We ran hybrid DFT (HSE06) on the (001) PdNi4S8 surface (space group F-43m) (14.2 Å thick film) and found that its calculated electronic band gap is 0.0 eV.
We ran r²SCAN+D3(BJ) on an ultrathin sheet of CdSnSeTe (space group R3m) (3-layer stack) (remark: doubtful) and found that its electron work function is 4.5 eV.
When Si substituting for Ga (site 2 of 3) in Ga3Al5Sb8 (space group R3m) (11.1% Si) is calculated with DFT (PBEsol), the calculated ε(lowest unoccupied) − ε(highest occupied) is 0.000 eV.
When Ti2RuNiGe2 (space group Pmn21) is calculated with OFR2, the N(E) within ~0.4 eV of EF is 0.663 states/eV per atom.
We ran DFT (r2SCAN) on a (001) film of ZrTaSi (about 7 Å thick (on the ordered crystal's own axes), with Hf for the outermost Zr) and found that its N(E) within ~0.2 eV of EF is 0.550 states/eV per atom.
We ran r²SCAN+rVV10 on S incorporated on the N sublattice (site 1 of 2) in CoN2O2I (space group Pnma) (on 1 of 16 sublattice sites) (remark: doubtful: it includes the strain energy of another functional's geometry) and found that its ΔE_sub is 0.0 eV.
When Be7FeCu8 (space group Cmmm) (pair in the middle configuration) is calculated with DFT (r2SCAN), the shortest Fe–Fe distance is 3.796 Å.
When the (100) TaIr2Cu surface (space group I4/mmm) (5.9 Å thick film) is calculated with rev-vdW-DF2, the N(E) within ~0.2 eV of EF is 0.758 states/eV per atom.
We ran DFT (PBEsol) on a neutral Zr vacancy (14-fold site) in Zr3InC (space group C2/m) (30-site supercell) and found that its N(E) within ~0.4 eV of EF is 0.629 states/eV per atom.
When Hf9Zr13Ta2N24 (space group P3) (dopants on mutually distant sites) is calculated with hybrid DFT (HSE06) (remark: doubtful: it includes the strain energy of another functional's geometry), the defect pairing energy (negative when pairing is favourable) is -0.009 eV.
When the (010) wolframite-type MgMoO4 surface (space group P2/c) (5.7 Å thick film) is calculated with r²SCAN+D3(BJ)-ATM, the calculated electronic band gap is 3.5 eV. In the lab, MgMoO4 (C2/m) shows an optical gap of 4.97 eV (the energy at which the edge's Urbach tails converge, from 100 to 500 K, by optical absorption, on a single crystal).
We ran HISS on the (001) surface of LiGaSi2O6 (space group C2/c) (9.9 Å film) and found that its conduction band minimum below the vacuum level is 3.0 eV.
When the (001) surface of Nb2Mo (space group I4/mmm) (19.4 Å film) is calculated with MS-B86bl (remark: doubtful: it includes the strain energy of another functional's geometry), the surface energy is 2.7 J/m2.
We ran DFT (PBEsol) on a neutral Cu vacancy (next to 3 Al, 10 Cu and 1 Ru) in RuNiCu9Al (space group P3m1) (36-atom cell) and found that its N(E) within ~0.4 eV of EF is 0.677 states/eV per atom.
We ran BLYP on the (100) Y2ScAu2 surface (space group P4/mbm) (11.9 Å thick film) and found that its electron work function is 2.4 eV.
When As incorporated on the S sublattice (next to 4 Cd) in CdZnS2 (space group Pmm2) (on 1 of 12 sublattice sites) is calculated with DFT (PBEsol), the calculated widest band gap in the vicinity of the Fermi level is 0.660 eV and the calculated ε(lowest unoccupied) − ε(highest occupied) is 0.000 eV.